silver zinc indium sulfide Ag2ZnIn2S5 (#8)
functional: DD-RSH-CAM with spin-orbit coupling
calculated electronic band gap: 1.70 eV

cesium terbium selenide CsTbSe4 (#125)
functional: DFT-HSE06
remark: 4f levels left out
calculated electronic band gap: 1.27 eV

BaP4Te2 (#62)
functional: DFT-HSE06
calculated electronic band gap: 1.70 eV

BaGaBO3F2 (#190)
functional: an optimally tuned hybrid with spin-orbit coupling
calculated electronic band gap: 8.93 eV

sodium aluminum sulfide NaAlS2 (#122)
functional: DFT-HSE06
calculated electronic band gap: 4.77 eV

Ru5Ir4 (I4/mmm)
functional: DFT-r2SCAN
calculated electronic band gap: 0.00 eV

Gd2Te3 (gadolinium sesquitelluride) (#62)
functional: DFT-HSE06
calculated electronic band gap: 0.54 eV

EuBr2 (europous bromide) (#58)
functional: DFT-HSE06
calculated electronic band gap: 3.41 eV

strontium titanium nitride SrTiN2 (#129)
functional: G0W0 with spin-orbit coupling
calculated electronic band gap: 2.05 eV
experiment: band gap 1.63 eV (polycrystal, optical absorption edge)

rubidium tin oxide Rb8SnO6 (#185)
functional: DFT-HSE06
calculated electronic band gap: 2.53 eV

lutetium bismuth telluride LuBiTe3 (#160)
functional: HSE06+D3
calculated electronic band gap: 1.11 eV

Ag2MgGeS4 (P-42m)
functional: DFT-HSE06
calculated electronic band gap: 1.67 eV

bismuth niobium oxide Bi3NbO7 (#2)
functional: DD-RSH-CAM with spin-orbit coupling
calculated electronic band gap: 4.36 eV

LiCa3RuO6 (R-3c)
functional: DFT-HSE06
calculated electronic band gap: 2.85 eV

ZrSeS2 (#11)
functional: DFT-HSE06
calculated electronic band gap: 1.28 eV

neodymium palladium iodide NdPdI (#164)
functional: r²SCAN+rVV10
remark: 4f levels left out
calculated electronic band gap: 0.63 eV